DFT results

We ran PET-OMat-S (machine-learned potential) on AlCuAsCl (R3m) and found that its volume is 22 Å³ per atom.
We ran MEAM (force field) on PdNi$_3$ (Fm$\bar{3}$m) (at 7.5 GPa) and found that its volume is 12 Å³ per atom.
When NiTi$_5$BSi$_2$ (Amm2) (-1% biaxial strain in the (001) plane) is calculated with CHGNet 0.3.0 (machine-learned potential), the volume is 14 Å³ per atom.
When CuAl (P4/mmm) is calculated with DFT-PBE, the volume is 13 Å³ per atom. As measured, CuAl (C2/m) has a volume of 14.03 Å³/atom (diffraction).